* MgZn2O3 (space group Pm, #6), neutral O-site vacancy (V_O) (site 2 of 6), periodic cell with 24 atoms: r²SCANh calculated largest spacing between adjacent energy levels near the Fermi level 2.789 eV, calculated E_gap (HOMO-LUMO) 2.789 eV; vs measured: MgZn2O3 (alloy, P63mc): band gap 3.99 eV (film, optical transmission)
* Bi3InS6 (space group Cmc21, #36), Se-on-S substitution (Se_S) (site 1 of 4), 1 out of 24: DD-r²SCANH calculated largest spacing between adjacent energy levels near the Fermi level 2.141 eV, calculated E_gap (HOMO-LUMO) 2.141 eV
* Li4HF3 (space group Pm-3m, #221): r2SCAN calculated largest spacing between adjacent energy levels near the Fermi level 7.864 eV, calculated E_gap (HOMO-LUMO) 7.864 eV
* half-Heusler HfRhAs, neutral Rh-site vacancy (V_Rh), periodic cell with 24 atoms: HSE06 calculated largest spacing between adjacent energy levels near the Fermi level 0.870 eV, calculated E_gap (HOMO-LUMO) 0.000 eV
* CuGaSiO4 (space group I212121, #24), Ge-on-Si substitution (Ge_Si), 1 out of 4: sX-LDA calculated largest spacing between adjacent energy levels near the Fermi level 2.537 eV, calculated E_gap (HOMO-LUMO) 2.537 eV
* In3Ga3Al2P8 (space group Pm, #6), Si-on-Ga substitution (Si_Ga) (site 1 of 3), 1 out of 6: DSH calculated largest spacing between adjacent energy levels near the Fermi level 1.204 eV, calculated E_gap (HOMO-LUMO) 0.000 eV
* In5AlP4As2 (space group P-4m2, #115), Sn-on-In substitution (Sn_In) (next to 4 As), 1 out of 20: HSE06 calculated largest spacing between adjacent energy levels near the Fermi level 0.991 eV, calculated E_gap (HOMO-LUMO) 0.000 eV
* Mg2Pb2S3Se (space group Pm, #6), Br-on-S substitution (Br_S) (site 3 of 3), 1 out of 12: TM calculated largest spacing between adjacent energy levels near the Fermi level 0.574 eV, calculated E_gap (HOMO-LUMO) 0.000 eV
* 2H-CuAlO2 (space group P63/mmc), Na substituting for Cu, 5.56% Na: HSE06 calculated largest spacing between adjacent energy levels near the Fermi level 3.385 eV, calculated E_gap (HOMO-LUMO) 3.385 eV
* CdMg4ZnO6 (space group Cm, #8), neutral interstitial Cd (Cd_i), periodic cell with 36 atoms: LAK calculated largest spacing between adjacent energy levels near the Fermi level 1.389 eV, calculated E_gap (HOMO-LUMO) 1.377 eV
* BaNb2O6 (space group Pbam): HSE06 calculated largest spacing between adjacent energy levels near the Fermi level 4.094 eV, calculated E_gap (HOMO-LUMO) 4.094 eV; vs measured: BaNb2O6 (C2221): band gap 3.77 eV (powder, diffuse reflectance)
* chalcopyrite MgSiAs2, Fe-on-Mg substitution (Fe_Mg), 1 out of 10: HISS calculated largest spacing between adjacent energy levels near the Fermi level 1.934 eV, calculated E_gap (HOMO-LUMO) 1.934 eV, total magnetization of the cell 4 μ_B, maximum local spin moment 3.615 μ_B; vs measured: undoped MgSiAs2 (I-42d): optical gap 1.83 eV (at an unstated temperature)